Computed values

hexagonal GeO$_2$; AM05; lattice parameter along the a axis: 5.050 Å; c-axis lattice parameter: 5.712 Å [expt.: a = 4.982, c = 5.659 Å (hexagonal)]
B1 MgS; DFT-PBEsol; ε$_{inf}$: 5.53 [expt.: electronic permittivity = 5.1 (rock salt)]
LaOs2 (P63/mmc); PBE+D3; Os spin magnetic moment m$_s$: 0.00 μ_B
Ag$_2$In$_2$GeSe$_6$ (Cc); vdW-DF3-opt2; lattice parameter along the a axis: 12.774 Å; lattice parameter b: 7.543 Å; c-axis lattice parameter: 12.717 Å; angle between the a and c axes: 110.01 ° [expt.: a = 12.692, b = 7.492, c = 12.644 Å (on the paper's own axes)]
tetragonal AgGaS$_2$; OFR2; V/N: 21 Å3/atom [expt.: volume = 21.15 Å³/atom (diffraction)]
FeB-type TiB; DFT-HSE06; net magnetization: 0.1 μB/atom
Cu$_4$O$_3$ (I4$_1$/amd); BLYP; calculated smallest valence-to-conduction band separation at the same k-point: 0.28 eV [expt.: Cu4O3 (paramelaconite, I41/amd): smallest direct gap = 1.37 eV (film, 300 K, UV-Vis-NIR transmission and reflectance)]
MoI2 (Cmce); BEEF-vdW; enthalpy of formation: -0.4 eV atom⁻¹ [expt.: formation enthalpy = -105 kJ/mol]
ZnSe; r²SCAN+D3; lattice parameter along the a axis: 5.635 Å [expt.: a = 5.66 Å (cF8)]
spinel HgIn$_2$S$_4$; DFT-PBEsol; V/N: 23 Å3/atom [expt.: volume = 22.57 Å³/atom (diffraction)]
Hf$_3$Si$_2$ (P4/mbm); BEEF-vdW; lattice parameter along the a axis: 7.020 Å; c-axis lattice parameter: 3.664 Å [expt.: a = 7, c = 3.671 Å (U3Si2 type)]
2D layered perovskite Cs$_3$Sb$_2$I$_9$; HSE06+D3; enthalpy of formation: -1.0 eV atom⁻¹